SevenNet-l3i5 (machine-learned potential) run on GdNiO3 (gadolinium nickelate) (space group Pm-3m), at 3 GPa finished: mean atomic volume = 11 Å³/atom
MACE-MPA-0 (machine-learned potential) run on Zn2CdO3 (space group P63mc) finished: mean atomic volume = 14 Å³/atom
DFT (LDA) run on ordered Si0.625Ge0.375 (space group P-43m) finished: mean atomic volume = 21 Å³/atom
MACE-MPA-0+D3(BJ) (machine-learned potential) run on Zr2N2ClBr (space group Pmm2), +1.6% biaxial strain in the (001) plane finished: mean atomic volume = 21 Å³/atom
DFT-PBE run on hexagonal rubidium antimonide, -4.5% uniaxial strain along [1-100] finished: mean atomic volume = 50 Å³/atom
DFT-PBEsol run on Cu2ThGe2 (space group I4/mmm) finished: mean atomic volume = 17 Å³/atom
PBE+D3(BJ) run on InGa5PAs5 (space group Cm), +1.5% biaxial strain in the (010) plane finished: mean atomic volume = 24 Å³/atom
DFT-PBEsol run on Rh3La (space group R-3m), -1% uniaxial strain along [11-20] finished: mean atomic volume = 18 Å³/atom; vs experimental value: unstrained Rh3La (R-3m): volume = 18.06 Å³/atom (diffraction)
DFT-r2SCAN run on In2PdLi (space group Fm-3m) finished: mean atomic volume = 18 Å³/atom
PBE+U run on SrMn2As2O8 (space group R-3) finished: mean atomic volume = 13 Å³/atom
DFT-r2SCAN run on NbTaLu2O8 (space group Immm), +2.4% uniaxial strain along [001] finished: mean atomic volume = 13 Å³/atom
DFT-PBEsol run on NbTaO5 (space group P21/m) finished: mean atomic volume = 14 Å³/atom
PBE+D3(BJ) run on ordered In2S1.5Te1.5 (space group Cm) finished: mean atomic volume = 27 Å³/atom
GFN1-xTB (tight binding) run on bcc copper finished: mean atomic volume = 14 Å³/atom; vs experimental value: Cu (Fm-3m): volume = 11.81 Å³/atom (diffraction)
DFT-PBEsol run on Mg5Cd3S8 (space group P-4), +1% uniaxial strain along [100] finished: mean atomic volume = 23 Å³/atom
GFN1-xTB (tight binding) run on MoW2NbS8 (space group P3m1) finished: mean atomic volume = 17 Å³/atom
r2SCAN+SOC run on B4Si (space group R-3m) finished: mean atomic volume = 9 Å³/atom
PET-OMat-S (machine-learned potential) run on La4Bi3 (space group I-43d) finished: mean atomic volume = 35 Å³/atom
PET-OMat-S (machine-learned potential) run on Sn2SeTe (space group R-3m) finished: mean atomic volume = 30 Å³/atom
DFT-PBE run on Al4Ga2PAs5 (space group P3m1) finished: mean atomic volume = 24 Å³/atom
SevenNet-l3i5 (machine-learned potential) run on chalcopyrite copper gallium diselenide, at 6 GPa finished: mean atomic volume = 21 Å³/atom; vs experimental value: CuGaSe2 (I-42d) at ambient pressure: volume = 21.76 Å³/atom (293 K, diffraction)
DFT (LDA) run on AlCo2Ti (space group P4/mmm) (remark: doubtful) finished: mean atomic volume = 12 Å³/atom
MS2 run on Al2Li (space group Fm-3m) finished: mean atomic volume = 17 Å³/atom
DFT-PBE run on AlGa2InO6 (space group R3) finished: mean atomic volume = 10 Å³/atom
MACE-MPA-0+D3(BJ) (machine-learned potential) run on SnOsO (space group Pmn21), +2.4% biaxial strain in the (001) plane finished: mean atomic volume = 15 Å³/atom
MACE-MPA-0 (machine-learned potential) run on Ti2N2O (space group Cmc21) finished: mean atomic volume = 17 Å³/atom
DFT-PBEsol run on TaGe (space group F-43m) finished: mean atomic volume = 24 Å³/atom
DFT-PBE run on cubic perovskite calcium ruthenium trioxide (remark: not the ground state) finished: mean atomic volume = 12 Å³/atom; vs experimental value: CaRuO3 (Pnma): volume = 11.29 Å³/atom (diffraction)
DFT (LDA) run on ordered ZnS0.5Se0.5 (space group P3m1) finished: mean atomic volume = 20 Å³/atom
DFT (LDA) run on SnPbCs4Se6 (space group Cm), +1% biaxial strain in the (001) plane finished: mean atomic volume = 37 Å³/atom
rev-vdW-DF2 run on NbBr4 (niobium tetrabromide) (space group C2/m), +4.5% biaxial strain in the (100) plane finished: mean atomic volume = 30 Å³/atom; vs experimental value: unstrained NbBr4 (C2/m): volume = 28.93 Å³/atom (298 K, diffraction)
PET-OMat-S (machine-learned potential) run on Heusler SnFe2V (remark: not the ground state) finished: mean atomic volume = 13 Å³/atom; vs experimental value: volume = 13.23 Å³/atom (diffraction)